HSE06 hybrid DFT predicts that La$_3$V$_2$O$_7$ (space group I4/mmm, no. 139) (remark: not the ground state) has a magnetization M of 0.40 μ_B/atom.
DFT (PBEsol) predicts that Ti$_{10}$Zn$_8$GaGe (space group I4/mmm, no. 139) has a DOS within ~0.4 eV of E$_F$ of 0.945 states/eV per atom.
DFT (PBEsol) predicts that VNiAs (space group Pnma, no. 62) (ε_[100] = +2%, uniaxial) has a DOS within ~0.4 eV of E$_F$ of 0.843 states/eV per atom, an elastic strain energy of 2.070 meV/atom and a uniaxial stress σ (positive in tension) of 2.880 GPa.
HSE06 hybrid DFT gives Pb$_2$Mg$_2$SeTe$_3$ (space group P$\bar{4}$m2, no. 115) a formation energy from the elements of -0.69 eV per atom.
WC predicts that SnPtO$_4$ (space group P2/m, no. 10) has an electron effective mass m* of 1.95 m_e.
Experiment gives unstrained Li3N (P6/mmm) a band gap of 2.2 eV (300 K). TASK gives alpha-trilithium nitride (-2.4% isotropic strain within the (0001) plane) a calculated E$_g$ of 1.90 eV.
DFT (PBEsol) predicts that NiBaO3 (space group P63mc, no. 186) has a m$_h$* (harmonic average over directions) of 2.011 m_e.
rVV10 gives C$_6$H$_{16}$O$_{14}$ (space group P$\bar{1}$, no. 2) (pressurized to 0.5 GPa) a calculated minimum direct band gap of 5.096 eV.
In the lab, Ni2GeO4 (Fd-3m) shows an ordered moment of 2.2 μB (cubic, for Ni, 4.2 K). r2SCAN meta-GGA predicts that Ni2GeO4 (space group Fd-3m) has a largest on-site spin moment of 1.658 μB.
HSE06 hybrid DFT gives CuTlTe$_2$ (space group I$\bar{4}$2d, no. 122) a DOS within ~0.2 eV of E$_F$ of 0.015 states/eV per atom.
DFT (PBEsol) predicts that SrCu4Sn (space group F-43m) has a bulk modulus B of 92 GPa.
GW (G0W0 from r²SCAN) gives hexagonal delafossite YCuO$_2$ (-4.5% isotropic strain within the (0001) plane) a strong-absorption onset (α = 10 μm⁻¹) of 3.739 eV, a R at 589 nm of 14.11 %, a refractive index at a wavelength of 589 nm of 2.203, an extinction coefficient κ (λ = 589 nm) of 0.000, a refractive index at a wavelength of 193 nm of 1.767 and an extinction coefficient κ (λ = 193 nm) of 0.385.
When C3S8 (P-1) is measured, the volume is 20.98 Å³/atom (diffraction). optPBE-vdW gives C3S8 (space group P-1) a volume per atom of 21.7 Å3/atom.
HSE06 hybrid DFT gives Ge$_3$SiC$_4$ (space group P$\bar{6}$m2, no. 187) a calculated E$_g$ of 2.28 eV.
DFT (PBEsol) predicts that TaMoCo$_5$Ru (space group P4/mmm, no. 123) has a bulk modulus B of 287 GPa.
HSE06 hybrid DFT predicts that Sr3TiGeO7 (space group I4mm) (on the lattice of Sr3TiSnO7) has a calculated minimum direct band gap of 3.688 eV.
optB86b-vdW predicts that Fe$_4$GaAl$_5$ (space group P4/mmm, no. 123) (in the ferromagnetic phase) has a DOS within ~0.4 eV of E$_F$ of 0.813 states/eV per atom, a spin polarisation near the Fermi level of -35.31 % and a largest on-site spin moment of 0.717 μB.
mBEEF gives InAl$_3$Sb$_2$As$_2$ (space group R3m, no. 160) a volume per atom of 27.3 Å3/atom.
OFR2 gives orthorhombic PtPdRb2O4 (space group Amm2, no. 38) (+2.4% biaxial strain in (100), no Poisson relaxation) a DOS within ~0.2 eV of E$_F$ of 0.781 states/eV per atom.
Measurements on ZrSiO4 (I41/a) at ambient pressure find a volume of 10.09 Å³/atom (diffraction). MS-PBEl predicts that scheelite-type zirconium(IV) silicate (pressurized to 16 GPa) has a volume per atom of 9.4 Å3/atom.
WC gives U$_2$NiZnSn$_2$ (space group P$\bar{6}$m2, no. 187) (+2% isotropic strain within the (0001) plane) a magnetization M of 0.88 μ_B/atom.
HSE06 hybrid DFT gives CsK2Cl3 (space group P-3m1) a stiffness matrix element C33 of 22.62 GPa, a stiffness matrix element C44 of 11.71 GPa, a ν$_{VRH}$ of 0.270, a longitudinal acoustic velocity (polycrystalline average) of 3.252 km/s, a transverse sound velocity v$_t$ of the polycrystalline aggregate of 1.826 km/s and a Debye characteristic temperature from elastic data of 184.0 K.
DFT (PBEsol) gives KErO$_2$ (space group R$\bar{3}$m, no. 166) (ε_[0001] = -0.8%, uniaxial) a magnetization M of 0.75 μ_B/atom.
WC gives CuFeBr2I2 (space group P1) (+2% biaxial strain in the (010) plane) a magnetization M of 0.00 μ_B/atom.
r2SCAN meta-GGA gives W$_4$VB$_6$ (space group Cmmm, no. 65) (keeping the Ta$_4$VB$_6$ lattice) a mean nearest-neighbor separation of 2.068 Å and an average nearest-neighbor distance at the 7-coordinate W site of 2.393 Å.
BLYP predicts that TaPt$_2$ (space group Fd$\bar{3}$m, no. 227) (keeping the TaCo$_2$ lattice) has a calculated E$_g$ of 0.00 eV.
HSE06 hybrid DFT predicts that ZrTiPt$_2$Si$_2$ (space group P$\bar{4}$m2, no. 115) has a bulk modulus B of 178 GPa.
HSE06 hybrid DFT predicts that La2TaNbO8 (space group C2) (-1.6% biaxial strain in the (100) plane) has a calculated minimum direct band gap of 5.535 eV.
rev-vdW-DF2 predicts that Mn$_5$Al$_6$ (space group Immm, no. 71) has a magnetization M of 1.08 μ_B/atom.
WC gives Rb2TlAuH6 (space group Fm-3m) a lowest zone-centre optic mode frequency (negative when imaginary) of 76.25 cm^-1.
Experiment gives unstrained Fe3Ge (hexagonal kagome, Mn3Sn type, P63/mmc) an ordered moment of 2 μB (for Fe). r²SCAN-L predicts that ε-Fe$_3$Ge (+2.4% axial strain along [0001] at fixed cross-section) has a DOS within ~0.2 eV of E$_F$ of 0.531 states/eV per atom, a spin polarisation near the Fermi level of -19.72 % and a largest on-site spin moment of 2.297 μB.
r²SCAN+rVV10 gives CsK2Au3C6 (space group C2/m) (remark: doubtful) an electron effective mass m* of 0.40 m_e.